First-principles data

Formula; Space group; Functional; Result; measured
LaPdBiSb; P4/nmm; DFT-r2SCAN; formation enthalpy -0.94 eV per atom; -
MgNiS4; P21/c; DFT-r2SCAN; theoretical direct band gap 1.09 eV; -
Ba2MnReO6; R-3m; PBE+U; "maximum on-site magnetic moment 4.19 μB; spontaneous magnetization 0.32 T; spin polarization ratio at the Fermi energy (absolute value) 100 %; min(E_non-FM) − E_FM 44 meV per magnetic atom"; Ba2MnReO6 (Fm-3m): saturation moment per atom = 0.391 μB
ZrTi2Cr3Ge3; Amm2; DFT-r2SCAN; formation enthalpy -0.47 eV per atom; -